Computed values

the study of a defect (r²SCAN+rVV10, along one configuration coordinate) run on β-V2O5, hafnium-for-vanadium substitution finished: full width at half-maximum (FWHM) of the defect-related PL band at room temperature = 0.64 eV, HR factor of the defect = 15.8
r2SCAN run on RuSe2 (space group Pnnm, No. 58) finished: heat of formation = -0.51 eV/atom [experiment: RuSe2 (Pa-3): formation enthalpy -170.55 kJ/mol]
r²SCAN+rVV10 run on α-LiBi finished: bulk elastic modulus = 39 GPa
r2SCAN run on Er2Al (space group Pnma) finished: mean atomic volume = 25.3 Å³ per atom
r2SCAN run on MgTi (space group Cmme, No. 67), (001) surface plane finished: E_ads(H) from r2SCAN = -0.18 eV
HSE06 with spin-orbit coupling where it matters, at 300 K run on MgBe2S3 (space group Cc, No. 9), carriers: electrons finished: electron density-of-states effective mass (HSE06) = 0.40 m_e
HSE06 run on BiCuTe2 (space group Pnma) finished: theoretical electronic band gap = 0.71 eV
r2SCAN run on Ca2Al3Ge (space group R-3m), (0001) surface finished: E_ads(O) from r2SCAN = -1.95 eV
r2SCAN run on Sc (space group Fm-3m), (100) surface finished: E_surf = 1.22 J/m2
r2SCAN run on KIrS2 (space group R-3m, No. 166) finished: bulk elastic modulus = 78 GPa
r2SCAN run on HfTi5N6 (space group C2/m, No. 12) finished: mass per unit volume = 7.03 g cm⁻³, energy above the convex hull of competing phases = 21 meV per atom, cohesion energy = 6.79 eV/atom, density of states at the Fermi level = 0.41 per eV per atom
G0W0@r²SCAN run on Y3GaO6 (space group Cmc21, No. 36) finished: theoretical G0W0 band gap = 6.06 eV [experiment: band gap 5.49 eV (powder, UV-visible absorption)]